* Ag2AuRbS2 (C2/c): GGA-PBEsol enthalpy of formation -0.42 eV/atom
* AgCu5Ni2 (C2/m), -1% biaxial strain in the (010) plane: GGA-PBEsol atomic volume 11.6 Å³/atom
* Ag12BiIn3 (Im-3m), -2.4% uniaxial strain along [001]: PET-OMAD-S (machine-learned potential) energy relative to the unstrained structure 0.994 meV per atom, uniaxial tensile stress (negative in compression) -0.651 GPa
* Ni2Si2TiZr (P-4m2), on the lattice of ZrTiPt2Si2: HSE calculated lowest direct band-gap energy E_dir 0.766 eV, Hill-averaged shear modulus GH 64.06 GPa, VRH-averaged elastic modulus E 149.4 GPa, elastic tensor component C11 166.3 GPa, elastic tensor component C12 21.36 GPa, elastic tensor component C13 36.96 GPa
* Sc4PtNi2Al (R-3m): PET-OMAD-S (machine-learned potential) atomic volume 16.8 Å³/atom
* zirconium trisulphide (ZrS3) (Cmcm), +1.5% uniaxial strain along [001]: LDA effective mass of electrons 0.74 mₑ
* AsB2Ga2N3 (P3m1): rev-vdW-DF2 atomic volume 12.8 Å³/atom
* InSbTeZn (R3m): GGA-PBEsol atomic volume 31.5 Å³/atom
* Co3ORh (Pm-3m): r²SCAN atomic volume 11.3 Å³/atom
* AgAl2LiO4 (P-6m2): r²SCAN ρ_calc 4.665 g/cm³, average distance from each atom to its closest neighbor 1.878 Å, length of lattice vector a 2.872 Å, lattice parameter c 11.60 Å, average of the 2 shortest interatomic distances from the Li site 1.758 Å
* MoGa2 (P6222), +1.5% biaxial strain in the (0001) plane: r²SCAN atomic volume 18.3 Å³/atom
* Al10Cu2PtRh3 (Amm2): r²SCAN enthalpy of formation -0.64 eV/atom
* W (Im-3m): GGA-PBEsol calculated band gap 0.00 eV [experiment: band gap = 0 eV (a metal, no gap)]
* Sn2PtSe6 (C2/m): rSCAN (remark: doubtful: it includes the strain energy of another functional's geometry) enthalpy of formation -0.45 eV/atom
* CoGe8Pt (C222): GGA-PBEsol calculated band gap 0.00 eV
* IrV2 (I4/mmm): rMS-RPBEl density of states within about 0.2 eV of the Fermi energy 1.169 states/eV per atom, ⟨vF⟩ 3.334 10⁵ m/s
* CuNiSr2 (P63/mmc): r²SCAN atomic volume 30.0 Å³/atom
* Cl8CsF4K3 (I4/mmm): vdW-DF2 calculated band gap 2.59 eV
* Rh6V7 (R-3m): r²SCAN (remark: doubtful) ρ_calc 8.773 g/cm³, average distance from each atom to its closest neighbor 2.433 Å, length of lattice vector a 5.096 Å, lattice parameter c 24.60 Å, avg. 1NN shell distance (V site) 2.829 Å
* PPtTb (F-43m): BEEF-vdW wavenumber of the lowest-lying optical phonon at the Brillouin zone centre (negative if imaginary) 96.76 cm^-1
* YZnGa (Imm2), -3% uniaxial strain along [001]: OFR2 density of states within about 0.2 eV of the Fermi energy 0.601 states/eV per atom
* magnesium hexafluorostannate (MgSnF6) (P-31c): SevenNet-0 (machine-learned potential) elastic tensor component C44 40.64 GPa, Poisson's ratio νH in the Hill approximation 0.135, vL (polycrystal) 4.162 km s⁻¹, shear sound speed (polycrystalline) 2.703 km s⁻¹, θD^el 368.5 K
* A15 Cr3Ru: OFR2 enthalpy of formation 0.13 eV/atom
* AgCuF2Pb2S2 (P-4m2): HSE calculated band gap 2.14 eV
* Co3NiAl4 (P3m1): PBEsol+SOC density of states within about 0.2 eV of the Fermi energy 0.904 states/eV per atom, highest spin magnetic moment among all atomic sites 1.360 Bohr magnetons, largest magnitude of the atomic orbital moment μL 0.070 Bohr magnetons
* Mg4SSe2Te (Fmm2): GW (G0W0 from HSE06) 50th-percentile optical transition energy 7.601 eV
* Co7In (Fm-3m), at 5 GPa: MN15-L magnetic moment 1.56 μ_B/atom
* Pd2Si4TiZr (Pm): GGA-PBEsol atomic volume 15.2 Å³/atom
* AgIr4Pt2Ru (R-3m), on the lattice of RuPt2AgCu4: PBEsol+DMFT largest local d moment surviving at long times in the paramagnet 0.952 Bohr magnetons, largest instantaneous d-shell moment m_inst 1.748 Bohr magnetons
* CoNi6Pt (P-6m2): EAM (force field) bulk modulus K 188 GPa
* TiIr4Cu (F-43m): GGA-PBEsol atomic volume 15.3 Å³/atom
* Mg3Cd2BeSe6 (P3m1): SG4 θD^el 206.5 K